crystal; symmetry; system; measured; theory; mean atomic volume [Å³ per atom]
ScAlO3; R3c; +1% equibiaxial strain in (0001); unstrained ScAlO3 (Pnma): volume 9.30 Å³/atom (293 K, diffraction); rigid-ion Morse (force field); 10.2